First-principles data

HSEsol run on Hf3Ir6Mg2Mn [Immm] finished: density of states within about 0.4 eV of the Fermi level = 0.095 states/eV per atom, spin polarisation near the Fermi level = 40.46 %, largest spin moment on one atom = 4.340 μB
DFT (r2SCAN) run on FeMnZn4 [P4/mmm], [100] axis strained by +1.6%, remaining dimensions unchanged finished: theoretical band gap = 0.00 eV
hybrid DFT (HSE06) run on Ba3In2O6 [I4/mmm] finished: theoretical smallest direct gap = 2.894 eV
HSE06+BSE run on Mg3O8Si2Zn [R-3m] finished: binding energy of the lowest direct exciton = 0.637 eV, refractive index at 589 nm with excitons = 1.754
DFT (PBEsol) run on A-type O3Y2, under an applied pressure of 8 GPa finished: static dielectric constant = 16.5; vs observed: O3Y2 (Ia-3) at ambient pressure: static permittivity = 15 (approximate value)
Stillinger-Weber (force field) run on ZnHgSe2 [Cm], +1% uniaxial strain along [001] finished: volume = 25.4 Å³/atom
DFT (PBEsol) run on AsAu [Cmcm] finished: bulk modulus = 90 GPa
PET-OMat-S (machine-learned potential) run on Cs2F5Mo [P4/mmm], +1.5% (001) biaxial strain (remark: not the ground state) finished: energy relative to the unstrained cell = 1.095 meV/atom, mean in-plane stress, positive in tension = 0.460 GPa
DFT (r2SCAN) run on NbScSe4 [P2/c] finished: mean distance from the Se site to its 3 nearest neighbours = 2.633 Å
MACE-MPA-0 (machine-learned potential) run on C2SSeTi4 [P-6m2] finished: formation energy = -1.18 eV/atom
DFT (r2SCAN) run on NSc [R3m] finished: static dielectric constant = 12.5; vs observed: NSc (Fm-3m): static permittivity = 29.5 (film, spectroscopic ellipsometry)
r2SCAN+D3(BJ) run on CSi5 [I-4m2], ε_biax = +2.25% in the (001) plane, all other strains zero finished: theoretical band gap = 0.00 eV
AM05+SOC run on AlMgPt2 [I4/mmm] (remark: doubtful: it includes the strain energy of another functional's geometry) finished: formation energy = -0.87 eV/atom
LAK run on AlHfPd2 [P63/mmc] finished: volume = 17.4 Å³/atom
hybrid DFT (HSE06) run on Ca3In2Sn [Cmmm] finished: volume = 28.8 Å³/atom
DFT (PBEsol) run on Co4NiSc5 [P4/mmm] finished: volume = 14.6 Å³/atom